Simulation summary

DFT-PBE gives rocksalt SrS (No. 225) an a-axis length of 6.057 Å. In the lab, it shows a = 6 Å (rock-salt).
optB88-vdW predicts that Bi4Si3O12 (I-43d) has a ΔEf of -2.19 eV/atom.
DFT-HSE06 predicts that perovskite ScNdO3 (at the r2SCAN geometry) (remark: 4f levels left out) has a calculated band-gap energy of 6.15 eV. Measurements on ScNdO3 (Pnma) find an optical gap of 5.52 eV (extrapolated as a direct edge, at an unstated temperature, by spectroscopic ellipsometry, on a film).
vdW-DF-cx predicts that uvarovite garnet Cr2Ca3Si3O12 has a volume per atom of 10.8 A^3/atom. Experimentally, it has a volume of 10.79 Å³/atom (diffraction).
vdW-DF3-opt2 predicts that C15 HfZn2 (Fd-3m) has a ΔEf of -0.22 eV/atom.
DFT-PBE predicts that chalcopyrite InAgTe2 has a ΔEf of -0.29 eV/atom. Measurements on it find a formation enthalpy of -123 kJ/mol.
HSE06+D3 gives FeLa4Sb2S10 (No. 57) a spin moment at the Fe site of 3.31 μ_B.
HSEsol predicts that MnPb2O4 (No. 114) has a calculated direct band gap of 2.59 eV.
r²SCANh gives USi3 (No. 221) a ΔEf of -0.36 eV/atom. As measured, it has a formation enthalpy of -130.5 kJ/mol, or -0.3381 eV/atom (cubic, 298 K).
B3LYP predicts that chalcopyrite GaAgSe2 (No. 122) has a polycrystalline shear modulus G of 19.7 GPa, a tensile modulus (isotropic) of 52.0 GPa, an isotropic Poisson's ratio of 0.317, an elastic stiffness coefficient c11 of 66.8 GPa, an elastic stiffness coefficient c12 of 38.1 GPa and an elastic stiffness coefficient c13 of 39.2 GPa. Experiment gives it a C11 of 80.1 GPa (inelastic neutron scattering), a C12 of 51.6 GPa (inelastic neutron scattering) and a C13 of 52.6 GPa (inelastic neutron scattering).
evGW0 predicts that sapphire (Al2O3) (at the r2SCAN geometry) has a calculated direct band gap of 9.97 eV. Experiment gives it a band gap of 8.8 eV (α (sapphire)).
rVV10 gives vacancy-ordered double perovskite Cs2TeBr6 a volume per atom of 36.1 A^3/atom. In experiments on it, the volume is 35.71 Å³/atom (diffraction).